Computed values

Formula, Symmetry, Case, measured, Theory, Remark, Result
NaClF6, "R-3m, rhombohedral", -, -, SevenNet-0 (machine-learned potential), -, energy of formation -1.07 eV per atom
Pd4Au5, "C2/m, monoclinic", -, -, EAM (force field), without LO-TO splitting, top optical phonon 162 cm⁻¹
Ag2HgGeSOTe2, "P1, triclinic", +0.5% biaxial strain in the (001) plane, -, GGA-PBEsol, -, lattice constant a 5.220 Å; lattice constant b 5.979 Å; lattice constant c 6.882 Å; density 7.096 g/cm³; mean distance to the nearest neighbour 2.292 Å; shortest distance from Ag to its first shell of neighbours 2.423 Å
AlB2-type CrB2, -, -, "C12 = 117.3 GPa (single crystal, 300 K, rectangular parallelepiped resonance), C13 = 119.7 GPa (single crystal, 300 K, rectangular parallelepiped resonance), C33 = 343.3 GPa (single crystal, 300 K, rectangular parallelepiped resonance), C44 = 143.1 GPa (single crystal, 300 K, rectangular parallelepiped resonance), ordered moment = 0.5 μB (for Cr, in a cycloidal order, by neutron scattering, on a very thin sample), Poisson's ratio = 0.206 (single crystal, 300 K, rectangular parallelepiped resonance)", r²SCAN, -, elastic constant C12 134.2 GPa; elastic constant C13 98.07 GPa; elastic constant C33 393.0 GPa; elastic constant C44 169.6 GPa; largest spin moment on one atom 2.079 μB; Poisson's ratio (Hill average) 0.184
LaTeO, "Cmce, orthorhombic", -, -, MACE-MPA-0 (machine-learned potential), -, shear modulus (Hill average) 22.47 GPa; Young's modulus (Hill average) 60.21 GPa; Poisson's ratio (Hill average) 0.340; longitudinal speed of sound in a polycrystal 3.716 km/s; transverse speed of sound in a polycrystal 1.831 km/s; elastic Debye temperature 214.2 K
Cd4Sb2S, "I4/mmm, tetragonal", -, -, LDA, -, volume 25.9 Å³ per atom
TiAg2Al4, "R-3m, rhombohedral", -, -, GGA-PBEsol, -, density of states within about 0.2 eV of the Fermi level 0.403 states/eV per atom
La2FeHgO6, R-3, -, -, PET-OMat-S (machine-learned potential), -, lowest optical phonon at the zone centre (negative if imaginary) 94.87 cm⁻¹
Ni4AgSe8, "F-43m, cubic", -, -, PET-OMat-S (machine-learned potential), -, energy of formation -0.23 eV per atom
CoRhAs2, "P-3m1, trigonal", -, -, PET-OMat-S (machine-learned potential), -, bulk modulus 146 GPa
InMn4NiSe8, "F-43m, cubic", -, -, r²SCAN, doubtful, elastic constant C44 30.81 GPa; largest spin moment on one atom 4.139 μB; Poisson's ratio (Hill average) 0.356; longitudinal speed of sound in a polycrystal 4.134 km/s; transverse speed of sound in a polycrystal 1.952 km/s; elastic Debye temperature 233.1 K
Au2Ag2Ga, P4/mbm, -1% uniaxial strain along [110], -, r²SCAN, -, volume 18.6 Å³ per atom
Cd2AlBiO6, "R3, rhombohedral", on the lattice of Cd2GaBiO6, -, QSGW, -, computed band gap 2.41 eV
BaSr2CaZr2Ti2O12, "R3m, rhombohedral", -, -, HSE, -, computed band gap 4.06 eV
Nb8Mo6FeNi, Fmmm, at 6 GPa, -, r²SCAN, -, lattice constant a 6.363 Å; lattice constant b 8.906 Å; lattice constant c 17.75 Å; density 9.469 g/cm³; mean distance to the nearest neighbour 2.689 Å; shortest distance from Ni to its first shell of neighbours 2.696 Å
PdNiInBi, P4mm, -, -, GGA-PBEsol, -, energy of formation -0.06 eV per atom
LiNbS3, R-3, -, -, GGA-PBEsol, -, volume 18.9 Å³ per atom
hexagonal WC, -, -1.2% uniaxial strain along [1-100], -, r²SCAN, -, "density of states within about 0.2 eV of the Fermi level 0.127 states/eV per atom; energy relative to the unstrained cell 2.867 meV/atom; uniaxial stress, positive in tension -7.536 GPa"
Nb3InO9, "P6mm, hexagonal", on the lattice of W3InO9, -, optB88-vdW, -, density of states within about 0.4 eV of the Fermi level 0.451 states/eV per atom
SrVFeP2, I-4m2, -, -, HSE, doubtful, computed band gap 0.00 eV
TaW2, "Cmmm, orthorhombic", -, -, r²SCAN, -, density of states within about 0.2 eV of the Fermi level 0.424 states/eV per atom
YCo2In, "P6_3/mmc, hexagonal", -, -, r²SCAN, -, density of states within about 0.2 eV of the Fermi level 0.935 states/eV per atom; spin polarisation near the Fermi level -36.96 %; largest spin moment on one atom 1.471 μB
Si2H2Cl4, P21/c, -, -, HSE06+D3, -, mean distance from the Si site to its first shell of neighbours 1.474 Å
PbSrPBr, R3m, "+1.5% uniaxial strain along [1-100], other dimensions held", -, vdW-DF-cx, -, mean electron mass 0.29 electron masses
V5WRu4, P4/mmm, -, -, GGA-PBEsol, -, lowest optical phonon at the zone centre (negative if imaginary) 66.00 cm⁻¹
Ag6TaNbS8, P-4m2, -, -, MACE-MPA-0 (machine-learned potential), -, energy of formation -0.49 eV per atom
C6H6BFO2, "P2_1/c, monoclinic", -1% biaxial strain in the (010) plane, -, r²SCAN, -, hole mass (harmonic mean over directions) 3.760 m_e
In3PAsSb, Pm, +2% biaxial strain in the (001) plane, -, GGA-PBEsol, -, volume 30.1 Å³ per atom
Pu3Sn, P4mm, +0.5% biaxial strain in the (100) plane, -, GGA-PBEsol, -, "density of states within about 0.4 eV of the Fermi level 3.302 states/eV per atom; energy relative to the unstrained cell 0.377 meV/atom; mean in-plane stress, positive in tension 0.464 GPa"
Ga3Al3As2Sb4, "P3m1, trigonal", -0.8% biaxial strain in the (10-10) plane, -, PET-OMat-S+D3(BJ) (machine-learned potential), -, volume 26.8 Å³ per atom
Be2Zn5S7, "R3m, rhombohedral", +3% biaxial strain in the (0001) plane, -, HSE, -, volume 19.2 Å³ per atom
NiPdIn2, "Pmmm, orthorhombic", P4/mmm order, -, HSE, -, computed band gap 0.00 eV